Computed values

Q: What does PBEsol give for GaB3P4 (Amm2) (Ima2 order)?
A: The D$_{calc}$ is 3.460 g/cm³, the mean NN distance is 2.014 Å, the unit cell dimension a is 3.341 Å, the cell parameter along the b axis is 6.757 Å and the c is 9.611 Å.

Q: What does PBE give for Sc$_{3}$GaN (No. 221)?
A: The Fermi-level density of states is 0.454 states/eV per atom.

Q: What does RPBE give for CoNiCuAl (No. 216) (remark: not the ground state)?
A: The electronic density of states near the Fermi level (within about 0.2 eV) is 1.296 states/eV per atom, the average electron speed at the Fermi level is 2.367 10⁵ m/s, the spin polarisation near the Fermi level is -65.12 % and the largest atomic spin magnetic moment is 1.119 Bohr magnetons.

Q: What does PET-OMat-S (machine-learned potential) give for GeSi$_{2}$N$_{4}$ (No. 6) (under biaxial strain of -1% in the (100) plane)?
A: The strain energy E$_{s}$ is 2.921 meV per atom and the half-trace of the in-plane stress tensor (compression negative) is -4.168 GPa.

Task: estimate the r2SCAN result for Hf2TiVN4 (P4mm) (at 4 GPa).
Answer: electronic density of states near the Fermi level (within about 0.2 eV) 0.482 states/eV per atom

Task: estimate the PBEsol result for Mn2SeTe (P-6m2) (-3.6% uniaxial strain along [0001]).
Answer: average lateral strain 1.210 %

Task: estimate the HSE06 result for tungsten triselenide (No. 113) (under biaxial strain of +0.8% in the (001) plane).
Answer: calculated band gap E$_{g}$ 0.75 eV

Q: What does HSE06@PBE give for OsSbS (No. 14)?
A: The calculated band gap E$_{g}$ is 1.87 eV.
Measurements on it find a band gap of 1.2 eV (thermal gap, from data above 700 K, resistivity vs temperature).

Q: What does GFN1-xTB (tight binding) give for AlB$_{3}$N$_{4}$ (No. 44) (1.5 GPa) (remark: doubtful: it relaxed to a cell whose proportions differ from the given one's by over 8%)?
A: The conduction-band effective mass is 1.31 m₀.

Task: estimate the LDA result for NaGe5 (P-421m) (+2% uniaxial strain along [110]) (remark: doubtful).
Answer: strain energy E$_{s}$ 3.174 meV per atom

Q: What does rigid-ion Morse (force field) give for rutile SnO2 (P42/mnm) (-0.75% biaxial strain in the (110) plane) (remark: without LO-TO splitting)?
A: The highest Γ-point phonon frequency is 872 cm-1.
Experiment gives unstrained SnO2 (rutile, P42/mnm) a highest zone-centre phonon of 782 cm⁻¹ (single crystal, B2g, Raman active).

Q: What does PBEsol give for ordered Sn$_{0.5}$Ge$_{0.5}$ (No. 186)?
A: The cell volume per atom is 28.8 Å^3/atom.

Q: What does PBEsol give for a 2D sheet of WSeTe (ε$_{biax}$ = +2.4% in plane) (remark: doubtful)?
A: The VBM depth below vacuum is 5.41 eV.

Q: What does PET-OMat-S (machine-learned potential) give for B2 CaPd?
A: The cell volume per atom is 22.2 Å^3/atom.

Task: estimate the PBEsol result for barium titanate (No. 221) (in the unit cell of PbTiO$_{3}$).
Answer: Voigt–Reuss–Hill shear modulus 130.4 GPa, Young's modulus E in the Hill approximation 324.8 GPa, elastic tensor component C$_{11}$ 378.8 GPa, elastic tensor component C$_{12}$ 129.6 GPa and elastic tensor component C$_{44}$ 134.3 GPa
In experiments on unstrained BaTiO3 (cubic, Pm-3m), the Young's modulus is 120 GPa (ceramic, above Tc), the C11 is 214 GPa, the C12 is 140 GPa and the C44 is 108 GPa (single crystal, paraelectric phase). In experiments on unstrained BaTiO3 (tetragonal, P4mm), the shear modulus is 67 GPa (polycrystal, 293 K).

Q: What does PBE give for cristobalite-like boron phosphate (uniaxial [100] strain of +1%, laterally clamped) (remark: doubtful)?
A: The m$_{h}$* (harmonic average over directions) is 3.856 m₀.

Q: What does PBE+D3 give for 3C-SiC (F-43m) (+4.5% biaxial strain in the (001) plane)?
A: The calculated minimum direct band gap is 4.410 eV.
Experiment gives unstrained SiC (cubic, F-43m) a smallest direct gap of 6.0 eV (300 K).

Task: estimate the r2SCAN result for cubic yttrium trihydride (under biaxial strain of +1.2% in the (001) plane).
Answer: cell volume per atom 8.6 Å^3/atom
In the lab, unstrained YH3 (P-3c1) shows a volume of 9.57 Å³/atom (diffraction).

Q: What does PBE give for a sheet of MoReS4 (-1.2% biaxial strain in its plane)?
A: The electronic density of states near the Fermi level (within about 0.2 eV) is 0.502 states/eV per atom, the strain energy E$_{s}$ is 3.078 meV per atom and the mean normal membrane stress (tension positive) is -1.364 N/m.

Q: What does PBE give for Ho$_{3}$Fe$_{6}$Zn$_{2}$ (No. 229)?
A: The cell volume per atom is 16.3 Å^3/atom.

Q: What does MACE-MPA-0 (machine-learned potential) give for ordered CuIn$_{0.5}$Al$_{0.5}$O$_{2}$ (No. 164) (remark: without LO-TO splitting)?
A: The highest Γ-point phonon frequency is 711 cm-1.

Task: estimate the AM05 result for Pt$_{3}$Au (No. 221) (in the unit cell of Fe$_{3}$Au).
Answer: average electron speed at the Fermi level 4.800 10⁵ m/s, Voigt–Reuss–Hill shear modulus 165.9 GPa, Young's modulus E in the Hill approximation 460.0 GPa, elastic tensor component C$_{11}$ 793.4 GPa, elastic tensor component C$_{12}$ 612.7 GPa and elastic tensor component C$_{44}$ 249.0 GPa

Task: estimate the r2SCAN result for Sn$_{2}$Ge$_{5}$Si$_{5}$ (No. 156) (remark: doubtful: the gap is so narrow that the bands may be crossed or inverted).
Answer: calculated band gap E$_{g}$ 0.10 eV

Q: What does PBEsol give for Al2PSb (R3m) (+1% biaxial strain in the (0001) plane)?
A: The cell volume per atom is 25.0 Å^3/atom.